{"compound": "CoGePd", "space_group": "P4/nmm, tetragonal", "system": "at the lattice parameters of IrPdGe", "method": "PBEsol", "magnetization M [μB/atom]": 0.17}
{"compound": "ilmenite (FeO₃Ti)", "system": "+2% biaxial strain parallel to (0001)", "method": "vdW-DF-C09", "magnetization M [μB/atom]": 0.80}
{"compound": "Fe₅MgO₈", "space_group": "Imm2, orthorhombic", "method": "r²SCAN", "magnetization M [μB/atom]": 0.31}
{"compound": "MgCoO2", "space_group": "Pmmm", "method": "MS2", "magnetization M [μB/atom]": 0.00}
{"compound": "As₇Co₉Hf₅", "space_group": "Amm2, orthorhombic", "method": "PBE", "magnetization M [μB/atom]": 0.37}
{"compound": "BiVSe4", "space_group": "P3m1", "method": "revPBE", "magnetization M [μB/atom]": 0.18}
{"compound": "MnF₂ (manganese difluoride)", "space_group": "P4₂/mnm, tetragonal", "system": "at the lattice parameters of NiF₂", "method": "PBE+U", "magnetization M [μB/atom]": 0.00}
{"compound": "CoMnO₆Sn₂", "space_group": "R3, rhombohedral", "system": "-1.2% biaxial strain parallel to (0001)", "method": "PBEsol", "magnetization M [μB/atom]": 0.19}
{"compound": "L12 Pd3Fe", "space_group": "Pm-3m", "system": "+2.4% biaxial strain in the (001) plane, other dimensions held", "measured": "unstrained Pd3Fe (Pm-3m): saturation moment per atom = 1.09 μB (experimental moment per formula unit)", "method": "PW91", "magnetization M [μB/atom]": 1.06}
{"compound": "FI₂LiV", "space_group": "C2/m, monoclinic", "system": "at the lattice parameters of VCuI₂F", "method": "PBEsol", "magnetization M [μB/atom]": 0.00}
{"compound": "Li₂MnO₈Ta₃", "space_group": "R3m, rhombohedral", "method": "r²SCAN", "magnetization M [μB/atom]": 0.32}
{"compound": "CrFeNi₂", "space_group": "Pmmm, orthorhombic", "system": "+1.6% biaxial strain parallel to (001)", "method": "PBE", "magnetization M [μB/atom]": 0.00}
{"compound": "Mn₂O₇SiW", "space_group": "Cm, monoclinic", "method": "RPBE", "magnetization M [μB/atom]": 0.91}
{"compound": "CaCu5-type Co₅Gd", "measured": "saturation moment per atom = 0.267 μB (CaCu5 type, 4.2 K)", "method": "LDA", "magnetization M [μB/atom]": 2.40}
{"compound": "NbSe₈Ti₃", "space_group": "Pm-3m, cubic", "system": "at 4.5 GPa", "method": "RPBE", "magnetization M [μB/atom]": 0.09}
{"compound": "Co₃Fe₂Ni₅", "space_group": "P4/mmm, tetragonal", "method": "PBEsol", "magnetization M [μB/atom]": 1.42}
{"compound": "BaSrRu2O6", "space_group": "Amm2", "method": "PBE", "magnetization M [μB/atom]": 0.09}
{"compound": "HfCrNbN3", "space_group": "I4mm", "method": "LAK", "magnetization M [μB/atom]": 0.38}
{"compound": "spinel MnO₄Ti₂", "system": "+1% [110] uniaxial strain", "method": "TPSS", "magnetization M [μB/atom]": 0.47}
{"compound": "NbO₈TiV₂", "space_group": "Cmm2, orthorhombic", "method": "SCAN", "magnetization M [μB/atom]": 0.25}
{"compound": "FeMnNi₂", "space_group": "Cmmm, orthorhombic", "system": "+2.4% biaxial strain parallel to (100)", "method": "PBEsol", "magnetization M [μB/atom]": 0.00}
{"compound": "alpha-ferrous sulphate", "system": "-2.4% [100] uniaxial strain", "method": "PBE+U", "magnetization M [μB/atom]": 0.67}
{"compound": "CInMn₃", "space_group": "Pm-3m, cubic", "system": "AFM stacking of FM (111) layers", "method": "PW91", "magnetization M [μB/atom]": 0.00}
{"compound": "F₃FeLi", "space_group": "Cmc2₁, orthorhombic", "system": "+2.4% biaxial strain parallel to (001)", "method": "AM05", "magnetization M [μB/atom]": 0.00}